Calculated properties

At the r²SCAN level, the (10-11) facet of C<sub>2</sub>NbZr [P6<sub>3</sub>/mmc] shows a specific surface energy of 2.57 J m⁻².
At the r²SCAN level, a neutral nitrogen monovacancy in N<sub>4</sub>NaSi<sub>6</sub> [Cc] (nitrogen chemical potential at its upper limit) shows a formation energy of 4.43 eV.
According to HSE, eulytine (Bi<sub>4</sub>O<sub>12</sub>Si<sub>3</sub>) has a theoretical energy gap of 5.35 eV. In the lab, Bi4O12Si3 (I-43d) shows an optical gap of 4.35 eV (single crystal, transmission cut-off wavelength).
At the r²SCAN level, MgB3N [Immm] shows a mass per unit volume of 2.64 g/cm3, an energy relative to competing phases of 240 meV per atom and a cohesive energy (E<sub>coh</sub>) of 5.44 eV atom⁻¹.
According to HSE, Hf<sub>3</sub>NiS<sub>6</sub> [R3] has a theoretical energy gap of 1.20 eV.
At the r²SCAN level, O<sub>14</sub>RhRu<sub>3</sub>Tl<sub>4</sub> [R-3m] shows a volume of 12.1 Å3/atom.
At the r²SCAN level, the (10-11) surface of BaPtGa [P-6m2] shows a specific surface energy of 0.60 J m⁻².
According to r2SCAN+rVV10, the (1 1 2) facet of AgBiK<sub>4</sub>Se [Imma] (remark: may be polar) has a specific surface energy of 0.42 J m⁻².
At the r²SCAN level, the (10-10) facet of As<sub>2</sub>MgZr [P6<sub>3</sub>mc] shows a specific surface energy of 0.83 J m⁻².
At the r²SCAN level, NaMgB13C [Ima2] shows an optical dielectric constant calculated with r2SCAN of 7.71.
According to r²SCAN, Ca3Gd9Al13Si7O44N4 [C2] has a volume of 10.9 Å3/atom.
At the r²SCAN level, TiV2Tc3 [P-3m1] shows a bulk modulus B of 251 GPa.
At the r²SCAN level, GeO<sub>8</sub>Ti<sub>3</sub> [C222] shows a volume of 11.2 Å3/atom.
At the r²SCAN level, the (3 3 1) facet of Cu<sub>4</sub>ThZn [F-43m] (remark: on the Th side of (331), C next to Th, H to Cu and Th) shows a r2SCAN activation energy for CH<sub>4</sub> dissociation from the gas phase of 0.46 eV, a CH<sub>4</sub> dissociation barrier relative to the adsorbed molecule at the r2SCAN level of 0.69 eV, an E<sub>TS</sub> for CH<sub>4</sub> dissociation in r2SCAN of 0.46 eV and a DFT-r2SCAN energy of side-by-side CH<sub>4</sub> dissociation products of -0.49 eV.
According to G0W0@r2SCAN, Ba<sub>3</sub>Li<sub>2</sub>Lu<sub>2</sub>NaO<sub>9</sub>Y [C222<sub>1</sub>] has a theoretical E<sub>g</sub>^G₀W₀ of 5.08 eV.
According to r2SCAN+rVV10, the (1 1 0) facet of AlO<sub>4</sub>Sb [P-42<sub>1</sub>m] has a specific surface energy of 1.61 J m⁻².
According to r²SCAN, NaPbNi2Te2 [P63/mmc] has a mass per unit volume of 7.47 g/cm3, an energy relative to competing phases of 110 meV per atom, a cohesive energy (E<sub>coh</sub>) of 3.33 eV atom⁻¹ and a density of states at the Fermi level of 0.42 per eV per atom.
At the r²SCAN level, Pt<sub>5</sub>Sn<sub>5</sub>Ta<sub>4</sub> [I-4] shows a ΔH<sub>f</sub> of -0.57 eV atom⁻¹.
At the r²SCAN level, Cd<sub>3</sub>GeS<sub>6</sub>Sr [Cc] shows a ΔH<sub>f</sub> of -1.00 eV atom⁻¹.
According to r²SCAN, B<sub>4</sub>C<sub>2</sub>LaTh [Pbam] has a modulus of elasticity in shear of 117 GPa and a tensile modulus of 287 GPa.
According to r2SCAN+U, crednerite CuMnO<sub>2</sub> has a modulus of elasticity in shear of 45 GPa and a tensile modulus of 122 GPa.
At the r²SCAN level, CaY4O4TeF4 [P4/mmm] shows a bulk modulus B of 103 GPa.
At the r²SCAN level, a dilute O solute in ScTaC [R-3m] shows a heat of solution of oxygen on the carbon sublattice of -7.20 eV, a solution energy of O on the C site at saturation of -0.38 eV and a change in supercell volume on replacing one carbon atom with oxygen of -4.1 Å³.
According to r²SCAN, CuF<sub>8</sub>Nb [P2/c] has a bulk modulus B of 18 GPa.